Simulation summary

Calculations on orthorhombic Rh5RuCr6 [Immm] with r2SCAN yield a mean atomic volume of 13.6 A^3/atom.
With r2SCAN, we obtain for KNa2O(OH) [I4mm] a mean atomic volume of 13.2 A^3/atom.
Calculations on Sc2CBr2 [R-3m] with r²SCAN+rVV10 yield a mean atomic volume of 19.9 A^3/atom.
With r²SCAN+rVV10, we obtain for NaLa6FeI12 [R-3] a mean atomic volume of 40.9 A^3/atom.
Calculations on tetragonal Ga2Pd2Ca [P4/nmm] with r2SCAN yield a mean atomic volume of 18.7 A^3/atom.
Calculations on cubic AgPd3Se [Pa-3] with r2SCAN yield a mean atomic volume of 16.4 A^3/atom.
With r2SCAN, we obtain for cubic ZnRhRuV [F-43m] a mean atomic volume of 13.2 A^3/atom.
With r2SCAN, we obtain for Li6Sr3Ta2O11 [Pmma] a mean atomic volume of 11.6 A^3/atom. In the lab, Li6Sr3Ta2O11 (Pmma) shows a volume of 11.71 Å³/atom (298 K, diffraction).
Calculations on tetragonal IrFe4Ti5 [P4/mmm] with r2SCAN yield a mean atomic volume of 13.7 A^3/atom.
With r²SCAN+rVV10, we obtain for FrYbS2 [R-3m] a mean atomic volume of 28.7 A^3/atom.
With r2SCAN, we obtain for orthorhombic Pt2CoCaSi2 [Cmmm] a mean atomic volume of 15.5 A^3/atom.
Calculations on orthorhombic Mn2HPO3F2 [Pnma] with r²SCAN+U yield a mean atomic volume of 11.9 A^3/atom. Experimentally, Mn2HPO3F2 (Pnma) has a volume of 11.86 Å³/atom (100 K, diffraction).
With r2SCAN, we obtain for tetragonal AlY2LaN [P4/mmm] a mean atomic volume of 23.4 A^3/atom.
Calculations on tetragonal RhMnHf2 [P4/mmm] with r2SCAN yield a mean atomic volume of 16.4 A^3/atom.
With r2SCAN, we obtain for Sc3Hf2Co2 [C2/m] a mean atomic volume of 19.2 A^3/atom.
Calculations on monoclinic Mn4Sc2Si3C3 [C2/c] with r2SCAN yield a mean atomic volume of 11.7 A^3/atom.